DFT results

## Sr2NiWO6 in I4/m
PBEsol+U results
largest spin moment on one atom: 1.774 μB
experimental value: ordered moment 1.9 μB (for Ni, give or take 0.2, at 1.5 K, by neutron diffraction, on a powder)

## rhombohedral MgLa2MoO6 in R-3
SCAN results
density of states within about 0.2 eV of the Fermi level: 0.448 states/eV per atom
spin polarisation near the Fermi level: 100 %
largest spin moment on one atom: 1.599 μB

## tetragonal Mn2GeSe4 in I-42m, [001] axis strained uniaxially by -2.4%
r²SCAN results
remark: doubtful: it relaxed to a cell whose proportions differ from the given one's by over 8%
volume: 26.4 Å³ per atom
experimental value: unstrained Mn2GeSe4 (Pnma): volume 23.35 Å³/atom (diffraction)

## trigonal Ag2Cu4Pt3Sn3 in P3m1
PBEsol results
formation energy: -0.14 eV per atom

## orthorhombic Pb2ZnTe3 in Immm
r2SCAN+rVV10 results
volume: 30.4 Å³ per atom

## CsNaMgPb in Ama2, -1.5% uniaxial strain along [001]
r²SCAN results
longest distance from Pb to its first shell of neighbours: 2.829 Å

## triclinic TiSOCl6 in P-1
HSE06+D3(BJ) results
calculated smallest direct gap: 3.760 eV

## orthorhombic Mn3Pt4Ni in Cmmm, [100] axis strained uniaxially by +2.4%
MACE-MPA-0 (machine-learned potential) results
volume: 14.6 Å³ per atom

## CdAl7 in Fm-3m
HSE06 results
calculated band gap: 0.00 eV

## monoclinic C2H9N4O4P in Cc
r2SCAN+D3(BJ) results
remark: doubtful: the cell isn't fully relaxed
hole mass (harmonic mean over directions): 5.212 m_e

## Mg3ZnSTe3 in R3m
TASK results
hole mass (harmonic mean over directions): 0.558 m_e

## tetragonal AgZnTe2 in I-42d
PBEsol results
density of states within about 0.2 eV of the Fermi level: 0.625 states/eV per atom

## rhombohedral ordered K0.5Na0.5Sr0.5Ca0.5I3 in R3
rMS-RPBEl results
mean electron effective mass: 0.35 electron masses

## VCo5Cu2 in I4/mmm
PBEsol results
remark: doubtful
density of states within about 0.2 eV of the Fermi level: 1.338 states/eV per atom
spin polarisation near the Fermi level: -51.57 %
largest spin moment on one atom: 1.136 μB

## Ta2MoO8 in Cmm2
PET-OMat-S (machine-learned potential) results
volume: 14.1 Å³ per atom

## monoclinic PtNi3Ge4 in Pm, [010] axis strained uniaxially by +1.5%
r²SCAN results
longest distance from Pt to its first shell of neighbours: 2.908 Å
mean transverse strain: -0.535 %

## MnVCl4I2 in C2/m
rVV10 results
net magnetic moment: 0.63 μB per atom

## rhombohedral ordered Sn0.2Si0.8C in R3m
PBEsol results
remark: without LO-TO splitting
highest zone-center phonon frequency: 911 cm⁻¹

## Mg4Te3S in Amm2
HSE06 results
volume: 31.8 Å³ per atom

## Pt3Tl7 in Im-3m
MACE-MPA-0 (machine-learned potential) results
volume: 24.9 Å³ per atom

## triclinic Ag5Sn2 in P-1
r²SCAN results
volume: 19.4 Å³ per atom

## rhombohedral Pb3Hg2S5 in R3m
r2SCAN+rVV10 results
formation energy: -0.49 eV per atom

## Ba2SbVN4 in P4mm
PET-MAD-S 1.6 (machine-learned potential) results
formation energy: -0.67 eV per atom

## orthorhombic Ca4NiAu3 in Pmm2
PBEsol results
density: 7.077 g/cm³
mean distance to the nearest neighbour: 2.851 Å
lattice constant a: 4.023 Å
lattice constant b: 4.394 Å
lattice constant c: 10.75 Å
mean distance from the Au site to its 2 nearest neighbours: 2.730 Å

## Ti3GaC2 MAX phase
PET-OMAD-S (machine-learned potential) results
volume: 12.2 Å³ per atom

## SbFeO3 in Pnma
HSE06 results
remark: not the ground state
largest spin moment on one atom: 4.213 μB

## rhombohedral Pd3SeS5 in R3
optB88-vdW results
density of states within about 0.2 eV of the Fermi level: 0.339 states/eV per atom

## cubic CsRbCdNiF6 in F-43m, treated as non-magnetic
LDA results
remark: doubtful: it includes the strain energy of another functional's geometry
energy relative to the ferromagnetic start: 759.1 meV per Ni atom

## tetragonal Pd5AgP in P4/mmm
LDA results
reflectance at 589 nm: 57.77 %
refractive index at 589 nm: 2.610
extinction coefficient at 589 nm: 3.419
refractive index at 193 nm: 1.464
extinction coefficient at 193 nm: 1.492

## TiSn3S6Se2 in C2, +1.6% biaxial strain in the (100) plane, other dimensions held
r²SCAN results
mean distance to the nearest neighbour: 2.529 Å
shortest distance from S to its first shell of neighbours: 2.398 Å
longest distance from S to its first shell of neighbours: 2.649 Å

## Na3RuF7 in Cm
PBEsol results
elastic Debye temperature: 262.1 K

## tetragonal GeBi2Te4 in I-4m2
PBEsol results
volume: 32.3 Å³ per atom
experimental value: GeBi2Te4 (R-3m): volume 29.61 Å³/atom (diffraction)